Computed values

r²SCAN+rVV10 run on BaHgTe2 (space group I4/mcm), neutral Hg vacancy finished: vacancy-induced change in total magnetic moment = 0.00 Bohr magnetons
r2SCAN run on monoclinic silver(I,III) oxide finished: average volume per atom = 14 Å³ per atom [experiment: volume = 13.33 Å³/atom (diffraction)]
r²SCAN+rVV10 run on NiCuZn2Sb (space group P3m1) finished: average volume per atom = 15 Å³ per atom
r2SCAN run on Tb₂Al₂Si₃ (space group #166) finished: crystal density = 5.03 g/cc, energy above the convex hull of competing phases = 73 meV per atom, Fermi-level density of states = 0.23 per eV per atom